Computed values

r2SCAN+rVV10 gives Sc3Se4 (space group C2/m) a net magnetic moment of 0.00 μB/atom. r2SCAN meta-GGA gives Cr5C2Se (space group P-1) a net magnetic moment of 0.00 μB/atom. r2SCAN meta-GGA gives Mn5OsIrGa (space group Pmm2) a magnetisation μ0M in r2SCAN of 0.39 T, a self-consistent anisotropy field in r2SCAN of 76.0 T, a self-consistent bound on the energy product in r2SCAN of 31 kJ/m³ and a self-consistent magnetic hardness κ in r2SCAN of 9.83. r2SCAN+U predicts that Ba2Ti3V2O9 (space group Amm2) has a formation energy of -2.94 eV/atom. r2SCAN+U gives Sr2YCrO5 (space group P-421m) a largest atomic moment of 2.30 μB, a magnetisation of 0.00 T and a lead of parallel spins over the best other order of -51.1 meV per magnetic atom. As measured, Bi2O3 (α, P21/c) has a band gap of 2.84 eV (powder). r2SCAN+rVV10 gives ε-Bi2O3 (space group Pccn) a calculated band gap of 2.61 eV. r2SCAN meta-GGA predicts that NaCuMn3Se4 (space group P-43m) has a magnetisation with spins free to turn of 0.00 T and a net moment per magnetic atom with spins free to turn of 0.00 μB. r2SCAN meta-GGA gives Li2MoTe3 (space group Cmc21) a calculated band gap of 0.00 eV. r2SCAN meta-GGA gives Cu3HfO5 (space group P21/c) a net magnetic moment of 0.00 μB/atom. r2SCAN meta-GGA predicts that CaCoCrVSe6 (space group P1) (remark: the magnetic order is undecided) has a largest atomic moment of 3.18 μB, a magnetisation of 0.34 T, a size of the spin polarisation at Fermi level of 100 % and a lead of parallel spins over the best other order of 1 meV per magnetic atom. r2SCAN+rVV10 gives BiCu(CO3)2 (space group P212121) a density of 4.88 g/cm³, an energy above competing phases of 61 meV/atom and a cohesive energy of 5.18 eV/atom. the RPA on formation and cohesion (on r2SCAN's orbitals) predicts that BeSi(AsO4)2 (space group P-4) (remark: from grey As) has a formation energy by the RPA of -2.07 eV per atom. HSE06 hybrid DFT gives FeIn2AlO6 (space group P-6m2) a calculated least direct gap of 3.21 eV, a density of 6.01 g/cm³ and an energy above competing phases of 26 meV/atom. r2SCAN+rVV10 gives VSCl (space group F-43m) a shear modulus of 31 GPa and a Young's modulus of 77 GPa. r2SCAN+rVV10 predicts that the (001) face of GaGe2As (space group I-42d) has a surface energy of 0.98 J/m2. r2SCAN+U predicts that CoRuO2(BO3) (space group P21/c) has a largest atomic moment of 2.56 μB, a magnetisation of 0.00 T and a lead of parallel spins over the best other order of -114 meV per magnetic atom. When Fe0.25Pt0.75 (alloy, Fm-3m) is measured, the saturation moment per atom is 0.94 μB (4.2 K, magnetization). r2SCAN meta-GGA gives FePt3 (space group I4/mmm) a net magnetic moment of 1.07 μB/atom. r2SCAN meta-GGA gives Mn2TiO6 (space group P21) a largest atomic moment of 2.43 μB, a magnetisation of 0.00 T and a lead of parallel spins over the best other order of -21 meV per magnetic atom. r2SCAN meta-GGA predicts that BeWO4 (space group I41/amd) has a bulk modulus of 284 GPa. GGA-PBEsol predicts that Nb2MnB2 (space group P4/mbm) (remark: the magnetic order is undecided) has a largest atomic moment of 0.46 μB, a magnetisation of 0.09 T, a size of the spin polarisation at Fermi level of 30 % and a lead of parallel spins over the best other order of 1 meV per magnetic atom. r2SCAN meta-GGA predicts that FeCo3 (space group P4/mmm) has a shear modulus of 109 GPa and a Young's modulus of 277 GPa. r2SCAN meta-GGA predicts that TcMn2B (space group I-4) has a density of 8.16 g/cm³, an energy above competing phases of 55 meV/atom, a cohesive energy of 4.94 eV/atom and a states at Fermi level of 0.57 per eV per atom. r2SCAN+rVV10 predicts that Te2S6 (space group Fddd) (no spin) has a volume of 29.2 Å³/atom. r2SCAN meta-GGA predicts that YMn3B2 (space group P6/mmm) has a formation energy of -0.32 eV/atom.